Simulation summary

hybrid DFT (HSE06) gives delafossite AgInO2 (ε_[1-100] = -1.2%, uniaxial) a theoretical Eg^dir of 2.523 eV, an energy relative to the unstrained structure of 0.972 meV per atom and a uniaxial stress (+ tensile, − compressive) of -1.753 GPa. In experiments on unstrained AgInO2 (3-layer polytype, R-3m), the smallest direct gap is 3.0 eV (powder, diffuse reflectance).
DD-RSH-CAM gives 3R-MoS2 (R3m) (at 2 GPa) a theoretical Eg^dir of 2.215 eV.
hybrid DFT (HSE06) predicts that Sn2Cd3SSe4 (R3m) (constrained to the Sn2Ge3SSe4 lattice) (remark: doubtful) has a theoretical Eg^dir of 1.227 eV.
evGW0@PBEsol predicts that CoAsO4 (C2/m) (at 6 GPa) has a theoretical Eg^dir of 2.918 eV.
hybrid DFT (HSE06) gives MgZnTe2 (P-4m2) a theoretical Eg^dir of 2.609 eV.
LDA (VWN) predicts that MgHgTe2 (Pmn21) (at 4 GPa) has a theoretical Eg^dir of 0.675 eV.
hybrid DFT (HSE06) gives MgCdZn2S4 (I-42m) a theoretical Eg^dir of 3.212 eV.
DFT (r2SCAN) predicts that stannite Cu2CdGeSe4 (I-42m) ((001)-plane biaxial strain: -1.2%) has a theoretical Eg^dir of 0.167 eV. In experiments on unstrained Cu2CdGeSe4 (α, stannite type, I-42m), the band gap is 1.29 eV.
vdW-DF-cx gives SnSi7 (Cm) a theoretical Eg^dir of 0.515 eV.
hybrid DFT (HSE06) predicts that KSbSe2 (R-3m) has a theoretical Eg^dir of 1.708 eV.
r2SCAN+D4 predicts that InAl3N4 (Amm2) (-1.6% uniaxial strain along [100]) has a theoretical Eg^dir of 2.380 eV.
DD-r2SCANH predicts that LaBiO2Se (P2_1/m) (ε_[001] = +1.5%, uniaxial) has a theoretical Eg^dir of 3.737 eV.
hybrid DFT (HSE06) predicts that Ga4Al2AsSb5 (P3m1) has a theoretical Eg^dir of 0.231 eV.
optB86b-vdW predicts that La2LuAlO6 (P21/c) has a theoretical Eg^dir of 4.255 eV.
DFT (r2SCAN) gives In3AlP2As2 (Amm2) (ε_[001] = +1.5%, uniaxial) a theoretical Eg^dir of 0.935 eV.
DD-r2SCANH predicts that BiAlSb2S6 (R3m) has a theoretical Eg^dir of 1.299 eV.